DFT results

| crystal | symmetry | system | experimental value | theory | volume per atom [Å^3/atom] |
|---|---|---|---|---|---|
| TlCdCl3 | Pm-3m | - | TlCdCl3 (Pnma): volume = 26.44 Å³/atom (diffraction) | PET-OMAD-S (machine-learned potential) | 27.1 |
| ScGa2AlN4 | P3m1 | +2.4% biaxial strain in the (0001) plane | - | PET-OMat-S (machine-learned potential) | 12.6 |
| orthorhombic Ge3SSe2 | Immm, orthorhombic | - | - | PBEsol | 20.7 |
| rhombohedral sodium bismuth sulfide (NaBiS2) | R-3m, rhombohedral | at 4.5 GPa | - | PBEsol | 21.5 |
| tetragonal YLaMgO4 | I4mm, tetragonal | - | - | MACE-MPA-0 (machine-learned potential) | 13.1 |
| In4Ga2P3Sb3 | Cm | +0.8% biaxial strain in the (001) plane | - | MACE-MPA-0+D3(BJ) (machine-learned potential) | 28.0 |
| cubic CoVSi | F-43m, cubic | - | CoVSi (Pnma): volume = 12.23 Å³/atom (293 K, diffraction) | PBEsol | 12.8 |
| orthorhombic Al2GaP3 | Imm2, orthorhombic | - | - | PBEsol | 20.4 |
| trigonal Zn5CdO6 | P3m1, trigonal | - | - | SevenNet-l3i5 (machine-learned potential) | 13.1 |
| hexagonal Mn2Ta | P63/mmc, hexagonal | - | volume = 13.26 Å³/atom (diffraction) | r2SCAN | 12.8 |
| tetragonal PtZrSi | P4/nmm, tetragonal | - | PtZrSi (Pnma): volume = 16.17 Å³/atom (295 K, diffraction) | PBEsol | 19.2 |
| orthorhombic silica (SiO2) | Imma, orthorhombic | (100) in-plane biaxial strain of +0.8% | unstrained SiO2 (P3221): volume = 12.55 Å³/atom (diffraction) | non-SCC DFTB (tight binding) | 18.0 |
| brannerite-type zinc metavanadate | C2/m, monoclinic | - | ZnV2O6 (C2): volume = 11.07 Å³/atom (diffraction) | PBEsol | 10.9 |
| CuPt-ordered GaInSb2 | - | - | - | r2SCAN | 32.0 |
| NaLiO | P63/mmc | - | - | PBE | 11.0 |
| cubic perovskite lanthanum aluminate | - | - | volume = 11.08 Å³/atom (diffraction) | PET-MAD-S 1.6 (machine-learned potential) | 10.8 |
| orthorhombic AlGaB2As4 | Pmm2, orthorhombic | - | - | rev-vdW-DF2 | 18.8 |
| monoclinic Ti2WNbO8 | Pm, monoclinic | (100) in-plane biaxial strain of +3.6% | - | PET-OMat-S (machine-learned potential) | 11.8 |
| rhombohedral Hf2CdMgO6 | R3, rhombohedral | - | - | SevenNet-l3i5+D3(BJ) (machine-learned potential) | 12.3 |
| alpha-bismuth | - | at 6 GPa | Bi (R-3m) at ambient pressure: volume = 35.38 Å³/atom (diffraction) | PBE | 32.2 |
| tetragonal SnTiSr2O6 | I4/m, tetragonal | uniaxial strain ∥ [001]: +3% | - | PBE | 13.1 |
| KFeF3 | P4/mmm | - | KFeF3 (Pm-3m): volume = 13.98 Å³/atom (diffraction) | PBEsol | 13.6 |
| hexagonal Sn2CdAu | P-6m2, hexagonal | P-6m2 site ordering, fraction of unlike pairs = 25% | - | PET-OMAD-S (machine-learned potential) | 24.3 |
| hexagonal WMoP2Cl2 | P-6m2, hexagonal | - | - | LDA | 16.5 |
| fcc Ir | Fm-3m | at 8 GPa | Ir (Fm-3m) at ambient pressure: volume = 14.15 Å³/atom (diffraction) | r2SCAN | 14.0 |
| cubic Co7Ti4Ge6 | Im-3m, cubic | uniaxial strain ∥ [111]: -1% | - | PET-MAD-S 1.6 (machine-learned potential) | 12.8 |
| tetragonal potassium tetrafluoronickelate(II) (K2NiF4) | I4/mmm, tetragonal | - | volume = 15.06 Å³/atom (diffraction) | PBEsol | 14.8 |
| CdSnN2 | R3m | - | - | rev-vdW-DF2 | 16.5 |
| HS | Fm-3m | - | - | rev-vdW-DF2 | 9.6 |
| tetragonal NbHfO4 | P-4m2, tetragonal | - | - | PBEsol | 10.5 |
| orthorhombic Mo2W | Fmmm, orthorhombic | - | - | PBE | 15.9 |
| monoclinic SrBaSi4 | P2/m, monoclinic | - | - | LDA | 23.3 |